DFT results

- PtSSe (#156), external pressure of 4 GPa: r2SCAN+D3(BJ) (remark: without LO-TO splitting) top optical phonon 336 cm⁻¹
- Sn3Si3GeC3 (#8): MACE-MPA-0 (machine-learned potential) shear modulus (Hill average) 35.70 GPa, Young's modulus (Hill average) 94.94 GPa, highest zone-centre vibration of the computed cell 624.9 cm⁻¹, Poisson's ratio (Hill average) 0.330, longitudinal speed of sound in a polycrystal 5.150 km/s, transverse speed of sound in a polycrystal 2.595 km/s
- CsGaS2 (#140): PBEsol mean electronic relative permittivity 4.756, long-wavelength refractive index (mean over directions) 2.181, birefringence (extraordinary less ordinary index) 0.276
- Sn6SiS4O4 (F-43m): rVV10 highest zone-centre vibration of the computed cell 734.2 cm⁻¹
- Ca2SnTe3 (#71): r2SCAN hole mass (harmonic mean over directions) 0.303 m_e
- PrMn2SiGe (#63): MACE-MPA-0 (machine-learned potential) transverse speed of sound in a polycrystal 2.970 km/s, elastic Debye temperature 376.1 K
- Na2RuBr6 (#148): r2SCAN net moment 0.22 μB per atom
- B4AsP3 (#215): PET-OMat-S (machine-learned potential) energy of formation -0.30 eV per atom
- MnCo3B2 (#42): HSE06 density of states within about 0.4 eV of the Fermi level 0.261 states/eV per atom, spin polarisation near the Fermi level -27.96 %, largest spin moment on one atom 3.463 μB
- Ti3Si (Pm-3n): HSE06 density of states within about 0.2 eV of the Fermi level 1.113 states/eV per atom
- Cd3PI3 (#6): TASK calculated smallest direct gap 2.724 eV
- strontium peroxide (#71), external pressure of 10 GPa: HSE06 volume 13.9 Å³ per atom [experiment: SrO2 (I4/mmm) at ambient pressure: volume = 13.76 Å³/atom (diffraction)]
- ordered Sr0.75Ca0.25F2 (#221): PET-OMAD-S (machine-learned potential) volume 15.2 Å³ per atom
- V5Ni (#65): r2SCAN volume 12.7 Å³ per atom
- HfV2C2 (#166): r2SCAN lowest optical phonon at the zone centre (negative if imaginary) 141.6 cm⁻¹
- Mn2CoAl (#216), biaxially strained by +1.5% in the (110) plane: r2SCAN (remark: doubtful: the run may have ended in a false, metastable or unconverged electronic or spin state) largest spin moment on one atom 3.677 μB
- ordered HfS0.5Se1.5 (#164): r2SCAN+rVV10 (remark: without LO-TO splitting) top optical phonon 292 cm⁻¹
- germanium monosulfide (#198): PBEsol volume 19.0 Å³ per atom [experiment: GeS (Pnma): volume = 20.54 Å³/atom (diffraction)]
- Y2CoCuC (#123): PET-OMat-S (machine-learned potential) (remark: without LO-TO splitting) top optical phonon 805 cm⁻¹
- Mg2Y2LuIn (P-3m1): MS-PBEl volume 26.5 Å³ per atom
- Cd6Se3STe2 (#5): PBEsol longitudinal speed of sound in a polycrystal 3.504 km/s, transverse speed of sound in a polycrystal 1.631 km/s, elastic Debye temperature 177.2 K
- Mg2TiCd (#123): r2SCAN+SOC (remark: not the ground state) density of states within about 0.2 eV of the Fermi level 0.487 states/eV per atom, largest spin moment on one atom 1.287 μB, largest orbital moment on one atom, in size 0.032 μB
- BaSrCuAg (#216), constrained to the BaSrPdAg lattice: r2SCAN mean distance to the nearest neighbour 3.370 Å, mean distance from the Cu site to its 8 nearest neighbours 3.370 Å
- BaMgC2O6 (#148): r2SCAN density 3.840 g/cm³, mean distance to the nearest neighbour 1.515 Å, lattice constant a 5.030 Å, lattice constant c 16.67 Å, mean distance from the Ba site to its 6 nearest neighbours 2.821 Å [experiment: BaMgC2O6 (norsethite, R32): density = 3.837 g/cm³]